Calculated properties

1. KAgReBr3Cl3 (space group P1): r²SCANh maximum atom-resolved spin moment 2.581 μ_B
2. cubic BaZrO3 (space group Pm-3m, cubic), silicon dopant on an oxygen site (Si(O)), with 8.33% silicon: r2SCAN (remark: doubtful) maximum atom-resolved spin moment 0.806 μ_B
3. HfMnO4 (space group P2/c): r²SCAN+rVV10 (remark: not the ground state) maximum atom-resolved spin moment 2.573 μ_B
4. Fe6Co5Ni (10-10) (space group P-3m1, trigonal), d_slab = 3.4 Å: PBEsol+SOC maximum atom-resolved spin moment 2.903 μ_B, max. abs. orbital moment on a single atom 0.079 μ_B
5. Co2NiB (110) (space group I-4, tetragonal), d_slab = 11.8 Å: r2SCAN maximum atom-resolved spin moment 1.827 μ_B
6. In3GaAl3P7 (space group Cm, monoclinic), neutral phosphorus vacancy defect (Vac(P)) (site 1 of 7), 42-atom host supercell: r2SCAN maximum atom-resolved spin moment 0.101 μ_B
7. AuCoF6 (space group P-1, triclinic), nanosheet, 2 ML: rMS-RPBEl maximum atom-resolved spin moment 3.076 μ_B
8. MoGe5N8 (space group Pm, monoclinic), intermediate pair configuration: r2SCAN maximum atom-resolved spin moment 1.634 μ_B, pair association energy (negative favors association) -0.354 eV
9. La2FeAlO6 (space group C2/m, monoclinic): PBEsol maximum atom-resolved spin moment 3.771 μ_B
10. VMoF6 (space group R-3): HISS maximum atom-resolved spin moment 2.038 μ_B
11. InCoF6 (space group R-3): r²SCAN+SOC maximum atom-resolved spin moment 3.242 μ_B, max. abs. orbital moment on a single atom 0.211 μ_B
12. VF3 (space group Pnma): HSE06 maximum atom-resolved spin moment 1.654 μ_B
13. Cu2Ge3O8 (space group C2/m), (100) surface, 4.8 Å film: HSE06 (remark: not the ground state) maximum atom-resolved spin moment 0.744 μ_B
14. VPt2SSe5 (space group Cm, monoclinic), nanosheet, 2 ML: r2SCAN maximum atom-resolved spin moment 1.259 μ_B
15. SrV2O5 (space group P21/m): vdW-DF maximum atom-resolved spin moment 0.924 μ_B
16. Mn2HfWO8 (010) (space group Cmmm, orthorhombic), d_slab = 7.0 Å: r²SCAN+rVV10 (remark: not the ground state) maximum atom-resolved spin moment 3.436 μ_B
17. Ga2MnWO8 (space group Cmmm): EV93 maximum atom-resolved spin moment 2.741 μ_B
18. KFeSSe (space group P2, monoclinic), neutral potassium vacancy defect (Vac(K)) (site 1 of 2), 48-atom host supercell: HSE06 maximum atom-resolved spin moment 3.625 μ_B
19. RbCaVCl6 (space group P312, trigonal): Hartree-Fock maximum atom-resolved spin moment 1.936 μ_B
20. Sc2IrBiO8 (space group Cmmm, orthorhombic): r²SCAN+rVV10 (remark: not the ground state) maximum atom-resolved spin moment 0.942 μ_B
21. HNiOCl (010) (space group R3m, rhombohedral), d_slab = 4.9 Å: r2SCAN (remark: doubtful: the result may have an error that comes from the set-up or the analysis) maximum atom-resolved spin moment 1.664 μ_B
22. triclinic CuWO4 (space group P-1): PBEsol+U (remark: not the ground state) maximum atom-resolved spin moment 0.000 μ_B [observed: ordered moment = 0.67 μB (triclinic cuproscheelite, for Cu)]
23. Ba2FeSe (space group P21/m): HSE06 maximum atom-resolved spin moment 3.135 μ_B
24. Nb2WReSe8 (space group Pmm2, orthorhombic): r²SCAN+rVV10 maximum atom-resolved spin moment 0.460 μ_B
25. CeGaO3 (space group Pnma, orthorhombic): BLYP maximum atom-resolved spin moment 0.973 μ_B
26. Ba2CuP2O8 (space group C2/m, monoclinic): HISS (remark: not the ground state) maximum atom-resolved spin moment 0.800 μ_B
27. CrSeI (space group P21/m, monoclinic): LAK maximum atom-resolved spin moment 3.217 μ_B
28. MoPt15N32 (space group R-3, rhombohedral): PBEsol (remark: doubtful: the moment doesn't fit the electron count, so bands are partly filled on this k-mesh) maximum atom-resolved spin moment 1.426 μ_B
29. NiCO5 (space group P1, triclinic): r2SCAN (remark: doubtful: the run may have ended in a false, metastable or unconverged electronic or spin state) maximum atom-resolved spin moment 1.488 μ_B
30. RbFeS2 (space group C2/m, monoclinic): r2SCAN maximum atom-resolved spin moment 3.321 μ_B [observed: RbFeS2 (C2/c): ordered moment = 1.8 μB (powder, for Fe, neutron diffraction)]
31. CmCl3 (space group P63/m, hexagonal): LDA (VWN) maximum atom-resolved spin moment 6.770 μ_B
32. CaNiO3 (100) (space group I4/mcm, tetragonal), d_slab = 5.0 Å: HSEsol maximum atom-resolved spin moment 0.670 μ_B